VZrTi₂Si₄ [Pmmm] was studied in DFT (r2SCAN), where its DOS near E_F (about ±0.2 eV) equals 0.525 states/eV per atom. AlBN₂ [P3m1] ((0001) in-plane biaxial strain of -2.4%) was studied in DFT (PBEsol) (remark: without LO-TO splitting), where its ω_max(Γ) equals 1027 1/cm. Within PBE+D3(BJ), hafnium silicon selenide (HfSiSe) [P4/nmm] is found to have a volume of 17.6 A^3/atom. As measured, HfSiSe (P4/nmm) has a volume of 18.27 Å³/atom (diffraction). Within DFT (PBE), WMo3Ag2Pt2 [Pmm2] is found to have a DOS near E_F (about ±0.2 eV) of 0.558 states/eV per atom. Within DFT (PBE), SnGeO4 [F-43m] (remark: doubtful) is found to have a directionally averaged hole effective mass (harmonic mean) of 2.650 m_0. NiCoRu [P2₁/m] ((100) in-plane biaxial strain of +1%) was studied in CHGNet 0.3.0 (machine-learned potential), where its volume equals 12.0 A^3/atom. Cu2SnGeO6 [R3] was studied in SevenNet-0 (machine-learned potential), where its stiffness matrix element C11 equals 233.8 GPa, its stiffness matrix element C12 equals 150.4 GPa, its stiffness matrix element C13 equals 64.85 GPa, its stiffness matrix element C33 equals 122.1 GPa and its stiffness matrix element C44 equals -17.95 GPa. SnTi₂O₆ [C2] ((001) in-plane biaxial strain of +1%) was studied in DFT (r2SCAN), where its lattice parameter a equals 9.857 Å, its b equals 5.446 Å, its c-axis lattice parameter equals 6.059 Å, its mass density equals 3.170 g/cc, its mean nearest-neighbour distance equals 1.825 Å and its shortest center-to-vertex distance in the O coordination polyhedron equals 1.807 Å.